| Crystal | Symmetry | System | Functional | Remark | Result | experimental value |
|---|---|---|---|---|---|---|
| SrSnO<sub>3</sub> | No. 186 | - | r²SCAN | - | atomic volume 16 Å³ per atom | SrSnO3 (Pnma): volume 13.07 Å³/atom (diffraction) |
| ordered Ba<sub>0.5</sub>Ca<sub>0.5</sub>ZrO<sub>3</sub> | No. 225 | - | PBEsol+U | - | calculated E<sub>gap</sub> 3.2 eV | - |
| LaRu<sub>2</sub>Si<sub>2</sub> | No. 139 | - | PBEsol | - | atomic volume 17 Å³ per atom | - |
| face-centered cubic Cu | - | - | LDA | - | elastic stiffness coefficient c<sub>44</sub> 99.75 GPa; ν (Hill average) 0.348; longitudinal sound speed in the polycrystalline material 5.334 km/s; polycrystalline transverse sound velocity 2.572 km/s; Debye characteristic temperature from elastic data 387.8 K | C44 75 GPa (single crystal, 300 K), Poisson's ratio 0.35 (fcc, 293 K), longitudinal speed of sound 4660 m/s (ultrasonic), transverse speed of sound 2.27 km/s (298 K), Debye temperature 343 K (calorimetric, low temperature) |
| IrCoNi<sub>2</sub>Si<sub>8</sub> | No. 99 | - | PET-OMat-S (machine-learned potential) | - | formation energy per atom -0.4 eV/atom | - |
| monoclinic InGaO3 | C2/m | +1.6% biaxial strain in the (001) plane | PET-OMat-S (machine-learned potential) | - | E<sub>strain</sub> 5.121 meV atom⁻¹; mean biaxial stress (tension positive) 3.931 GPa | - |
| In<sub>2</sub>Te<sub>3</sub> | No. 44 | +1% [001] uniaxial strain | PBE | doubtful: the gap is so narrow that the bands may be crossed or inverted | calculated direct band gap 0.171 eV | unstrained In2Te3 (F-43m): smallest direct gap 1.14 eV (298 K) |
| ordered Hf<sub>0.5</sub>Ti<sub>0.5</sub>Se<sub>2</sub> | No. 14 | P = 6 GPa | LDA | doubtful: it includes the strain energy of another functional's geometry | enthalpy difference with respect to the R-3m structure -103.5 meV atom⁻¹ | - |
| layered Li<sub>2</sub>MnO<sub>3</sub> | - | ε<sub>biax</sub> = +3% in the (001) plane | vdW-DF | - | calculated direct band gap 1.884 eV | unstrained Li2MnO3 (C2/m): band gap 2.17 eV (powder, diffuse reflectance) |
| W<sub>2</sub>MoO<sub>9</sub> | No. 65 | ε<sub>biax</sub> = +1.2% in the (001) plane | PBE | - | E<sub>strain</sub> 5.878 meV atom⁻¹; mean biaxial stress (tension positive) 5.044 GPa | - |
| SnSSe | - | sheet, +2.4% uniaxial strain along the shortest lattice vector, other dimensions fixed | PBEsol | - | directional harmonic mean hole mass ⟨1/m<sub>h</sub>*⟩⁻¹ 0.357 m_e; E<sub>strain</sub> 4.545 meV atom⁻¹; in-plane uniaxial stress (+ tensile, − compressive) 1.498 N/m | - |
| Ga4PAs3 | Amm2 | - | PBE0@PBE | - | calculated direct band gap 2.249 eV | Ga4PAs3 (alloy, F-43m): band gap 1.72 eV (film, photoluminescence) |